In3Al2AsSb4 (C2) | GGA-PBEsol | photon energy at which the absorption coefficient reaches 10 μm⁻¹ 1.510 eV | optical reflectivity at a wavelength of 589 nm 42.77 % | refractive index n (λ = 589 nm) 3.922 | imaginary part of the refractive index at 589 nm 1.786 | refractive index n (λ = 193 nm) 0.713 | imaginary part of the refractive index at 193 nm 2.119
CdSiP2 (I-42d), +1.5% biaxial strain in the (001) plane, other dimensions held | OFR2 | directional harmonic mean hole mass ⟨1/m_h*⟩⁻¹ 0.273 m_0 | E_strained − E_unstrained 4.676 meV atom⁻¹ | mean in-plane stress σ_∥ (positive = tensile) 2.585 GPa; vs lab value: unstrained CdSiP2 (chalcopyrite, I-42d): hole mass 0.7 m_e
C24H56BiI9N4 (P-1, no. 2) | GGA-PBEsol | formation energy from the elements -0.3 eV/atom
CsBi4Te6 (C2/m, no. 12), ε_biax = +2% in the (100) plane, all other strains zero | HSEsol | calculated lowest direct band-gap energy E_dir 0.843 eV; vs lab value: unstrained CsBi4Te6 (C2/m): band gap 0.1 eV (powder, 295 K, infrared diffuse reflectance)
KZrTe2 (R3m, no. 160) | GGA-PBEsol | calculated band-gap energy 0.0 eV
Mn4NiC2As (P-6m2, no. 187), -0.8% (11-20) biaxial strain | HISS | calculated band-gap energy 0.0 eV
BiTaSe4 (Pnna) | GGA-PBEsol | formation energy from the elements -0.4 eV/atom
β-Mn2V2O7 (C2/m), -2.4% biaxial strain in the (001) plane | r2SCAN+rVV10 | net spin moment 0.9 μ_B/atom
Ti3V3MoCo (R-3, no. 148) | HSE | calculated band-gap energy 0.0 eV
WPb3S4Se4 (R3m, no. 160) | r²SCAN | volume per atom 31 Å3/atom
Mo2SSe3 (Pm, no. 6) | rev-vdW-DF2 | volume per atom 20 Å3/atom
Cs2SiCl5Br (I4mm, no. 107) | r²SCAN | calculated lowest direct band-gap energy E_dir 3.338 eV
Co3Al2 (P4/mmm, no. 123), +1.5% (001) biaxial strain | GGA-PBEsol | volume per atom 11 Å3/atom
VZnHgGa (Pmma) | vdW-DF-cx (remark: doubtful: it includes the strain energy of another functional's geometry) | ΔE relative to the Pmmm configuration 7.804 meV atom⁻¹
Na4Y2ScInS8 (C2/m, no. 12) | TASK | photon energy at which the absorption coefficient reaches 10 μm⁻¹ 3.680 eV | optical reflectivity at a wavelength of 589 nm 14.94 % | refractive index n (λ = 589 nm) 2.260 | imaginary part of the refractive index at 589 nm 0.000 | refractive index n (λ = 193 nm) 2.081 | imaginary part of the refractive index at 193 nm 0.997
GaBiSe2Te (P3m1), +1.6% biaxial strain in the (0001) plane | PBEsol+D3(BJ) | electronic density of states near the Fermi level (within about 0.2 eV) 0.076 states/eV per atom
ZrS3 (P2_1/m, no. 11), shear strain of +2.25% between the [001] and [010] directions | HSE06+D3 | calculated band-gap energy 2.0 eV; vs lab value: unstrained ZrS3 (P21/m): band gap 2.0 eV (roughly, at an unstated temperature)
LiRuNiGa (F-43m) | PET-OMat-S (machine-learned potential) | bulk elastic modulus 141 GPa
AcCd2BiO6 (R3, no. 146), ordered R3 structure with 50% unlike-atom pairs | HSE | energy measured from that of the R3 ordering with an unlike-pair fraction of 71% -0.061 meV atom⁻¹
Ta3Sn (Pm-3n) | M06-SX | electronic density of states near the Fermi level (within about 0.2 eV) 0.505 states/eV per atom
Ba2FePbO6 (Fm-3m, no. 225), under an applied pressure of 12 GPa | LDA+U+SOC (remark: not the ground state) | net spin moment 0.4 μ_B/atom
RuCoAl2 (P4/mmm, no. 123), at the lattice parameters of FeCoAl2 | HLE17 | electronic density of states near the Fermi level (within about 0.2 eV) 0.329 states/eV per atom | average electron speed at the Fermi level 6.445 10⁵ m/s | largest local spin magnetic moment μ_spin 0.002 μB
Pt5Ga3 (Pbam, no. 55), -3% [001] uniaxial strain, lateral dimensions fixed | r²SCAN | average distance from each atom to its closest neighbor 2.559 Å | distance from gallium to the closest atom in its first coordination shell 2.531 Å | longest center-to-vertex distance in the Ga coordination polyhedron 3.046 Å
CsIBr6 (C2/m, no. 12) | WC | calculated lowest direct band-gap energy E_dir 0.817 eV
SnB2ZrO6 (R-3, no. 148) | MACE-MPA-0 (machine-learned potential) | volume per atom 13 Å3/atom
fcc Cr | r²SCAN | volume per atom 12 Å3/atom; vs lab value: volume 12.46 Å³/atom (diffraction)
VClBr3 (Pmn2_1, no. 31), under an applied pressure of 0.5 GPa | r2SCAN+D3(BJ) | volume per atom 31 Å3/atom
TaTi3C4 (Pm-3m, no. 221), at the lattice parameters of Hf3TaC4 | r²SCAN | Poisson's ratio (Voigt–Reuss–Hill average) 0.155 | polycrystalline longitudinal elastic wave velocity v_l 7.179 km s⁻¹ | transverse acoustic velocity v_T in polycrystalline form 4.586 km s⁻¹ | Debye temperature Θ_D from the average sound velocity 654.5 K
Pd6In (R-3) | PET-OMat-S (machine-learned potential) | lowest optical phonon frequency at Γ (imaginary shown as negative) 44.52 1/cm
CaB2Se4 (I4/m, no. 87) | r²SCAN | formation energy from the elements -0.7 eV/atom
Pb4HgO5 (I4/m, no. 87) | HSE | photon energy at which the absorption coefficient reaches 10 μm⁻¹ 2.026 eV | optical reflectivity at a wavelength of 589 nm 34.45 % | refractive index n (λ = 589 nm) 3.740 | imaginary part of the refractive index at 589 nm 0.594 | refractive index n (λ = 193 nm) 2.033 | imaginary part of the refractive index at 193 nm 1.769
Nb2Fe3Co (P6_3/mmc, no. 194), under an applied pressure of 4 GPa | GGA-PBEsol | ΔV/V -1.582 %